DFT (r2SCAN) run on tetragonal Mg2TiO4 finished: highest mode slope = 4.1 cm-1/GPa, highest mode Gruneisen parameter = 0.90, least Gruneisen parameter of modes from 50 cm-1 = -0.03, bulk modulus = 160 GPa; vs expt.: Mg2TiO4 (cubic inverse spinel, Fd-3m): bulk modulus 152 GPa (ultrasonic measurements)
DFT (r2SCAN) run on RhAsTe in P213, at 600 K finished: frequency below which heat is carried (50%) = 71 cm-1, frequency below which heat is carried (90%) = 160 cm-1
DFT (r2SCAN) run on SnNbO4 in Cm (remark: signs depend on the cell's orientation) finished: piezoelectric strain coefficient (d11) = -6.0 pC/N, piezoelectric strain coefficient (d12) = 6.3 pC/N, piezoelectric strain coefficient (d13) = 6.1 pC/N, piezoelectric strain coefficient (d15) = 0.2 pC/N, piezoelectric strain coefficient (d24) = 25.0 pC/N, piezoelectric strain coefficient (d26) = 8.3 pC/N
DFT (r2SCAN) run on SrP8N14 in Cmcm, at 600 K finished: median free path (heat carriers) = 13 nm, median speed (heat carriers) = 3.8 km/s, median lifetime (heat carriers) = 2.9 ps